Calculated properties

α-CsHF2 in I4/mcm, O substituting for F, 1 in 16
functional: revPBE+D3(BJ)
net spin magnetic moment per cell: 1 μ_B
maximum spin magnetic moment on a single atom: 0.989 μ_B

rhombohedral TiSiC2 in R3m, neutral O at an interstitial site, 28-atom cell, chemical potentials of the pure elements
functional: GGA-PBEsol
energy of formation: -1.37 eV

SiGe in R-3m, (11-20) surface, 3.9 Å film, hydrogen-capped
functional: HSE06@PBE
theoretical bandgap energy: 2.82 eV
observed: Si0.5Ge0.5 (alloy, amorphous): optical gap = 1.45 eV (film, hydrogenated a-Si,Ge:H, about 50 at.% Ge, glow discharge, Tauc plot)

cubic ordered Mg0.75Cd0.25(111) surface in Pm-3m, slab thickness = 7.5 Å
functional: r²SCAN
workfunction: 3.96 eV

monoclinic VNbO5 in Cm
functional: PET-OMat-S+D3(BJ) (machine-learned potential)
V/N: 13.5 A^3/atom

layered LiCoO2 in R-3m, Zn substituting for Co, 1 in 7
functional: r2SCANh
theoretical maximum bandgap in the neighbourhood of the Fermi energy: 2.658 eV
theoretical ε(lowest unoccupied) − ε(highest occupied): 0.000 eV
net spin magnetic moment per cell: 1 μ_B
maximum spin magnetic moment on a single atom: 0.117 μ_B

rhombohedral ordered In0.5Ga0.5Se in R3m
functional: PBE+D3
conduction-band effective mass: 0.07 m0

trigonal Al5GaN6 in P31m, neutral N monovacancy (site 2 of 3), cell size N_atoms = 36
functional: GGA-PBEsol
net spin magnetic moment per cell: 0.998 μ_B
maximum spin magnetic moment on a single atom: 0.175 μ_B

monoclinic WHfO4(001) surface in P21, slab thickness = 10.4 Å
functional: GGA-PBE
average nearest-neighbor distance: 2.023 Å
separation of the film's two opposite outermost atomic planes: 9.477 Å
separation of the closest pair of atoms: 1.927 Å

In2SbAs in P-4m2, (100) surface, 20.4 Å film
functional: PBEsol0
theoretical bandgap energy: 1.12 eV
observed: InAs0.50Sb0.50 (alloy, zinc blende, F-43m): band gap = 0.11 eV (film, 5 K, magneto-infrared transmission)

Pd2Au3, (100) film, about 8 Å thick ({211} on the underlying cubic axes), with Co for the outermost Pd
functional: GGA-PBEsol
net spin moment: 0.41 μB per atom

hexagonal Mg3Ag(0001) surface in P63/mmc, slab thickness = 12.2 Å
functional: GGA-PBEsol
average nearest-neighbor distance: 2.943 Å
separation of the film's two opposite outermost atomic planes: 9.973 Å
separation of the closest pair of atoms: 2.851 Å